DFT results

P2FeGaO6 [R3m] by GGA-PBEsol => CBM effective mass 2.02 mₑ
Sn2SSe3 [C2/m] by PBEsol+D3 => calculated E_gap 0.46 eV
Fe3Co2Pt [P-3m1] by r²SCAN (remark: doubtful: it includes the strain energy of another functional's geometry) => formation energy -0.18 eV per atom
HgZn3Se4 [P3m1], on the lattice of HgZn3S4 by PBE0@PBE => calculated E_gap 2.30 eV
HfZrSi2 [Cmmm] by GGA-PBE => electronic DOS in a window of about ±0.2 eV centered on the Fermi energy 0.470 states/eV per atom
Ga2AlAsSb2 [P3m1], +0.5% biaxial strain in the (0001) plane by WC => calculated E_gap 0.00 eV
Pb2FeTaO6 [P4/mmm] by HSE (remark: not the ground state) => net magnetic moment μ 0.50 μB per atom
Cd3S2Se [P-3m1] by PET-OMat-S (machine-learned potential) => isotropic shear modulus μ (Hill approximation) 32.32 GPa, modulus of elasticity (Hill average) 83.47 GPa, single-crystal elastic constant C11 109.0 GPa, single-crystal elastic constant C12 45.76 GPa, single-crystal elastic constant C13 45.44 GPa, single-crystal elastic constant C33 108.3 GPa
LaPdFeGe2 [F222] by PET-OMat-S (machine-learned potential) => cell volume per atom 19.1 Å³/atom
InGaNAs [P3m1] by PET-OMat-S (machine-learned potential) => single-crystal elastic constant C44 24.35 GPa
Sn2ZrHfO6 [P4/mmm] by MACE-MPA-0 (machine-learned potential) => lowest zone-center optical phonon frequency (negative if imaginary) -175.1 1/cm
BeZnSeTe [P3m1], +1.5% biaxial strain in the (0001) plane, other dimensions held by GGA-PBE => ΔE vs. the undeformed cell 4.133 meV per atom, ⟨σ∥⟩ (tension positive) 1.926 GPa
KCaZrNbO6 [F-43m] by GGA-PBEsol (remark: without LO-TO splitting) => highest optical phonon frequency at Γ 887 1/cm
defect chalcopyrite cadmium thiogallate by GGA-PBE => single-crystal elastic constant C33 54.37 GPa, single-crystal elastic constant C44 31.09 GPa, VRH Poisson's ratio 0.258, longitudinal sound speed in the polycrystalline material 4.152 km s⁻¹, speed of sound (shear waves, polycrystal) 2.370 km s⁻¹, Debye temperature from elastic wave velocities 273.6 K; vs experimental value: CdGa2S4 (phase not stated): Debye temperature 394 K (100 K, calorimetric, effective value from heat capacity at the stated temperature)
YSc3Al2N6 [Cm] by GGA-PBE => CBM effective mass 0.32 mₑ
MgP2SnS6, freestanding sheet, +1.6% biaxial strain in its plane by GLLB-SC => calculated E_gap 3.21 eV
TaHfSe4 [P-6m2] by PBE+D3(BJ) => cell volume per atom 22.7 Å³/atom
La3Pt3As4 [I-43d] by PBEsol+SOC => electronic DOS in a window of about ±0.4 eV centered on the Fermi energy 0.804 states/eV per atom
KSn3P3 [Pnma], -2.4% uniaxial strain along [010] by GGA-PBE => CBM effective mass 0.34 mₑ
cadmium oxide [F-43m] by DFT-LDA => cell volume per atom 15.5 Å³/atom; vs experimental value: CdO (Fm-3m): volume 12.95 Å³/atom (diffraction)
GeSnO4 [Cmmm], +3% uniaxial strain along [010] by DFT-LDA (remark: without LO-TO splitting) => highest optical phonon frequency at Γ 762 1/cm
Mg3In3Si2 [Pm], -1.2% biaxial strain in the (001) plane by PET-MAD-S 1.6 (machine-learned potential) => cell volume per atom 22.1 Å³/atom
Cr5MnSb3 [Imm2] by GGA-PBE => cell volume per atom 17.6 Å³/atom
GdRu2 [Fd-3m], +2.4% biaxial strain in the (001) plane by WC => electronic DOS in a window of about ±0.2 eV centered on the Fermi energy 1.093 states/eV per atom, electron spin polarization in an energy window around EF 14.87 %, largest atomic spin magnetic moment 6.971 μB
AlPO4 [I-4] by SCAN (remark: doubtful: it includes the strain energy of another functional's geometry) => formation energy -2.96 eV per atom; vs experimental value: AlPO4 (phase not stated): formation enthalpy -1733.8 kJ/mol, or -2.9949 eV/atom (single crystal, 298 K)
cubic zirconium dioxide by revPBE (remark: doubtful: it includes the strain energy of another functional's geometry) => formation energy -3.16 eV per atom; vs experimental value: ZrO2 (monoclinic, P21/c): formation enthalpy -1080 kJ/mol, or -3.73 eV/atom (298 K)
CaMnN2 [P63/mmc], +1% biaxial strain in the (11-20) plane by GGA-PBE => net magnetic moment μ 0.74 μB per atom
Sc4InN5 [C2/m] by DFT-LDA => calculated lowest direct band-gap energy E_dir 1.300 eV
LaYAl2O6 [R32], -3% biaxial strain in the (10-10) plane by MACE-MPA-0 (machine-learned potential) => ⟨σ∥⟩ (tension positive) -13.09 GPa
Ag3Ni2In [P-6m2], -1% biaxial strain in the (0001) plane by GGA-PBEsol => cell volume per atom 15.1 Å³/atom
Cd8SSeTe6 [Pmm2], +0.5% biaxial strain in the (100) plane by GGA-PBE => distance from Se to its farthest first-shell neighbor 2.717 Å, strain perpendicular to the (100) plane -0.428 %
ScInGaN3 [C2/m] by GGA-PBEsol (remark: doubtful: it includes the strain energy of another functional's geometry) => formation energy -0.67 eV per atom